First-principles data

Calculations on Ti<sub>6</sub>AlSiC<sub>4</sub> [P-6m2, hexagonal] (+1% biaxial strain in the (0001) plane) with DFT (r2SCAN) yield a volume of 13 Å³/atom. With PET-MAD-S 1.6 (machine-learned potential), we obtain for WTiSi<sub>2</sub> [Pmm2, orthorhombic] (+1% biaxial strain in the (001) plane) an energy relative to the unstrained cell of 2.048 meV/atom and a mean in-plane stress, positive in tension of 2.267 GPa. With PBE+D3(BJ), we obtain for InP3O9 [Cc] (remark: doubtful) a hole mass (harmonic mean over directions) of 3.601 m_e. With DFT (PBEsol), we obtain for A15 Ta<sub>3</sub>Au (-3% biaxial strain in the (110) plane) a density of states within about 0.2 eV of the Fermi level of 1.252 states/eV per atom and a mean in-plane stress, positive in tension of -10.46 GPa. Calculations on PdHg<sub>2</sub>Zn [Pmm2, orthorhombic] (-3% biaxial strain in the (001) plane) with DFT (PBEsol) yield a lattice constant a of 2.993 Å, a lattice constant b of 4.358 Å, a lattice constant c of 5.274 Å, a density of 13.83 g/cm³, a mean distance to the nearest neighbour of 2.728 Å and a shortest distance from Hg to its first shell of neighbours of 2.811 Å. With PET-OMat-S (machine-learned potential), we obtain for PZO [Amm2, orthorhombic] a volume of 15 Å³/atom. In experiments on it, the volume is 14.36 Å³/atom (diffraction). With DFT (LDA), we obtain for LaYSc<sub>2</sub>O<sub>6</sub> [P-3m1, trigonal] (+2.25% biaxial strain in the (0001) plane, other dimensions held) a mean distance to the nearest neighbour of 2.102 Å, a shortest distance from O to its first shell of neighbours of 1.992 Å and a longest distance from O to its first shell of neighbours of 2.132 Å. Calculations on V<sub>2</sub>WC<sub>3</sub> [P-62c, hexagonal] with PET-OMAD-S (machine-learned potential) yield an elastic constant C44 of 186.7 GPa, a Poisson's ratio (Hill average) of 0.233, a longitudinal speed of sound in a polycrystal of 7.803 km/s, a transverse speed of sound in a polycrystal of 4.604 km/s and an elastic Debye temperature of 719.3 K. With DFT (PBEsol), we obtain for Sc<sub>2</sub>AlGaO<sub>6</sub> [Cm, monoclinic] (on the lattice of In2AlGaO6) a mean electron mass of 0.48 m_e. With DFT (PBE), we obtain for Cs<sub>6</sub>Cr<sub>2</sub>O<sub>5</sub> [Cm, monoclinic] (+1% uniaxial strain along [100]) a lattice constant a of 7.784 Å, a lattice constant b of 12.26 Å, a lattice constant c of 7.561 Å, a density of 4.601 g/cm³, a mean distance to the nearest neighbour of 2.395 Å and a shortest distance from Cr to its first shell of neighbours of 1.786 Å. With DFT (PBEsol), we obtain for HfTi<sub>3</sub>Si<sub>3</sub>Ge [Pm, monoclinic] (-0.8% biaxial strain in the (010) plane) a volume of 15 Å³/atom. With SevenNet-0 (machine-learned potential), we obtain for ScRuGe<sub>2</sub> [Fm-3m, cubic] an energy of formation of -0.5 eV/atom. With DFT (PBE), we obtain for MgZnNF [P-6m2, hexagonal] (-3% biaxial strain in the (0001) plane) a lowest optical phonon at the zone centre (negative if imaginary) of 130.7 cm⁻¹. With DFT (PBEsol), we obtain for CdSSe4 [Pmn21] (remark: doubtful) a mean electron mass of 0.41 m_e. Calculations on Cd5HgS3Se3 [Cm] with DFT (PBE) yield a computed smallest direct gap of 0.404 eV. With LAK, we obtain for AlIn<sub>3</sub>O<sub>6</sub> [R-3, rhombohedral] a computed band gap of 2.7 eV. With PBE+U, we obtain for YAgV<sub>2</sub>O<sub>6</sub> [Pmn2<sub>1</sub>, orthorhombic] a lattice constant a of 7.769 Å, a lattice constant b of 5.532 Å and a lattice constant c of 5.280 Å. Calculations on BaSrRu<sub>2</sub>O<sub>6</sub> [Pmma, orthorhombic] (Pmma order with 67% unlike pairs) with DFT (r2SCAN) (remark: doubtful) yield a density of states within about 0.4 eV of the Fermi level of 0.811 states/eV per atom. Calculations on In<sub>3</sub>GaTe<sub>4</sub> [I-42m, tetragonal] with DFT (LDA) yield a volume of 28 Å³/atom. With DFT (r2SCAN), we obtain for In<sub>2</sub>GaAlSb<sub>4</sub> [P-4m2, tetragonal] a lowest optical phonon at the zone centre (negative if imaginary) of 40.00 cm⁻¹. With PET-OMat-S (machine-learned potential), we obtain for TiMoCoPt [F-43m, cubic] (remark: not the ground state) a shear modulus (Hill average) of 55.50 GPa, a Young's modulus (Hill average) of 152.1 GPa, an elastic constant C11 of 234.5 GPa, an elastic constant C12 of 175.9 GPa, an elastic constant C44 of 84.94 GPa and a Poisson's ratio (Hill average) of 0.370. Calculations on FeGe2 [Fmmm] (-1% biaxial strain in the (001) plane) with DFT (PBEsol) yield a density of states within about 0.4 eV of the Fermi level of 0.496 states/eV per atom, a largest spin moment on one atom of 1.211 μB, an energy relative to the unstrained cell of 3.040 meV/atom and a mean in-plane stress, positive in tension of -3.335 GPa. In experiments on unstrained FeGe2 (I4/mcm), the ordered moment is 1 μB (for Fe, 4.2 K, approximate). Calculations on MnB2 [P6/mmm] (+4.5% shear strain between [11-20] and [0001]) with DFT (LDA) (remark: not the ground state) yield a net moment of 0.6 μB/atom. Experiment gives unstrained MnB2 (AlB2 type, P6/mmm) a saturation moment per atom of 0.0833 μB (bulk magnetic measurements). With PET-OMat-S (machine-learned potential), we obtain for Co<sub>2</sub>PBi [P-6m2, hexagonal] a shear modulus (Hill average) of 13.08 GPa, a Young's modulus (Hill average) of 37.69 GPa, an elastic constant C11 of 167.4 GPa, an elastic constant C12 of 101.1 GPa, an elastic constant C13 of 88.62 GPa and an elastic constant C33 of 107.4 GPa.